Computed values

When the (130) surface of Tb2Rh3Ga5 (Ibam) is calculated with r2SCAN, the WF is 3.9 eV. When Hg2 Se4 Sn1 (I-4) is calculated with r2SCAN, the cell volume per atom is 29 Å3/atom. Experiment gives it a volume of 27.55 Å³/atom (diffraction). When Be2 Mg1 Te3 (Cc) is calculated with HSE06, the computed electronic band gap is 2.8 eV. When In1 Ti1 Zn2 (P4/mmm) is calculated with linear response in r2SCAN, the λep (r2SCAN) is 0.20. We ran r2SCAN on Pt5 Th3 (P-62m) and found that its ρ is 15.76 g/cm³, its E_hull (compound itself excluded from the hull) is 4 meV atom⁻¹, its cohesive energy of the solid is 7.10 eV/atom and its electronic density of states at the Fermi level N(EF) is 0.46 per eV per atom. When Hf2 Ni3 Si1 (P6_3/mmc) is calculated with the RPA on the bulk modulus (on r2SCAN's orbitals), the bulk modulus K calculated within the RPA is 186.7 GPa. We ran r2SCAN on Ir1 O4 Pd1 (P2/m) and found that its magnetic moment per atom is 0.0 Bohr magnetons per atom. We ran diffusion Monte Carlo on cohesion (with LDA's fixed nodes) on Sc2O3 (R-3c) and found that its diffusion Monte Carlo cohesive energy is 7.04 eV/atom. As measured, Sc2O3 (Ia-3) has a cohesive energy of 7.03 eV per atom (with the zero-point motion left in, extrapolated to 0 K, from enthalpies of formation and atomisation).